Calculated properties

Cs2CoS2 (space group Ibam)
functional: DFT (LDA)
remark: doubtful: it includes the strain energy of another functional's geometry
formation energy from the elements: -0.88 eV per atom

CaZrAg2Pb2 (space group P-62m)
functional: PW91
remark: doubtful: it includes the strain energy of another functional's geometry
formation energy from the elements: -0.20 eV per atom

Nb3Co2Ni2Si5 (space group Pmm2)
functional: MACE-MPA-0 (machine-learned potential)
formation energy from the elements: -0.31 eV per atom

MgS3 (space group Pmm2)
functional: DFT-PBE
formation energy from the elements: -0.41 eV per atom

Sc2Ge2Te5 (space group P3m1), P3m1-type order, 36% pairs of dissimilar atoms
functional: DFT (LDA)
remark: doubtful: it includes the strain energy of another functional's geometry
formation energy from the elements: -0.66 eV per atom

LiFeC2O6 (space group R32)
functional: SCAN
remark: doubtful: it includes the strain energy of another functional's geometry
formation energy from the elements: -1.64 eV per atom

HfTi4Cr2N7 (space group R3m)
functional: DFT-PBE
formation energy from the elements: -1.30 eV per atom

GaNbTe2 (space group P-3m1)
functional: DFT-PBE
formation energy from the elements: -0.23 eV per atom

Ta3CN2 (space group Amm2)
functional: AM05
remark: doubtful: it includes the strain energy of another functional's geometry
formation energy from the elements: -0.94 eV per atom

TiSnSe4 (space group Cmmm)
functional: DFT (LDA)
formation energy from the elements: -0.56 eV per atom

Ti3C2Sn MAX phase (space group P63/mmc)
functional: WC
remark: doubtful: it includes the strain energy of another functional's geometry
formation energy from the elements: -0.92 eV per atom

Nb2TaMoP4 (space group P-6m2)
functional: MACE-MPA-0 (machine-learned potential)
formation energy from the elements: -0.88 eV per atom

Al2NP (space group R3m)
functional: DFT (LDA)
formation energy from the elements: -0.85 eV per atom

ZrAlInC (space group P-6m2)
functional: rev-vdW-DF2
remark: doubtful: it includes the strain energy of another functional's geometry
formation energy from the elements: -0.31 eV per atom

TaV2MoCN3 (space group P3m1)
functional: SevenNet-l3i5 (machine-learned potential)
formation energy from the elements: -0.66 eV per atom

InSi2TaO8 (space group I-4m2)
functional: DFT-PBE
formation energy from the elements: -2.49 eV per atom

SrAg4PSb (space group R3m)
functional: DFT-PBE
remark: doubtful: it includes the strain energy of another functional's geometry
formation energy from the elements: -0.28 eV per atom

fluorite-type PtAl2 (space group Fm-3m)
functional: DFT-PBE
formation energy from the elements: -0.87 eV per atom
lab value: formation enthalpy = -252 kJ/mol (quoted from the de Boer and Pretorius compilations)

InGa3O6 (space group Cm)
functional: RPBE
remark: doubtful: it includes the strain energy of another functional's geometry
formation energy from the elements: -1.54 eV per atom

SnSi3Ge4 (space group Pm)
functional: DFT-PBE
formation energy from the elements: 0.08 eV per atom

BeZn2S2Se (space group P3m1)
functional: DFT-PBE
formation energy from the elements: -0.77 eV per atom

Sr3SSe2 (space group P-6m2)
functional: r2SCAN+D4
remark: doubtful: it includes the strain energy of another functional's geometry
formation energy from the elements: -2.34 eV per atom

AsSbSTe2, sheet
functional: PET-MAD-S 1.6 (machine-learned potential)
formation energy from the elements: -0.08 eV per atom

Ni3CuSn2 (space group P-6m2)
functional: MACE-MPA-0 (machine-learned potential)
formation energy from the elements: -0.07 eV per atom

anatase HfO2 (space group I41/amd)
functional: DFT-PBEsol
remark: doubtful: it includes the strain energy of another functional's geometry
formation energy from the elements: -3.52 eV per atom
lab value: HfO2 (monoclinic, P21/c): formation enthalpy = -1113 kJ/mol (298 K)

Sn4S7Se (space group Pm)
functional: SCAN
remark: doubtful: it includes the strain energy of another functional's geometry
formation energy from the elements: -0.45 eV per atom

Sc4GeO8 (space group C2/m)
functional: rSCAN
remark: doubtful: it includes the strain energy of another functional's geometry
formation energy from the elements: -3.33 eV per atom

HgZnSe2 (space group P63mc)
functional: vdW-DF2
formation energy from the elements: -0.45 eV per atom

NbSSe (space group P6_3mc)
functional: DFT (LDA)
formation energy from the elements: -1.07 eV per atom

PtCuAl2 (space group P4/mmm)
functional: DFT-PBEsol
formation energy from the elements: -0.62 eV per atom

VHfSi2 (space group P2_1/m)
functional: DFT-PBEsol
formation energy from the elements: -0.61 eV per atom

H4NBr phase IV
functional: r2SCAN+rVV10
formation energy from the elements: -0.66 eV per atom
lab value: H4NBr (solid, Pm-3m): formation enthalpy = -270.8 kJ/mol (298 K)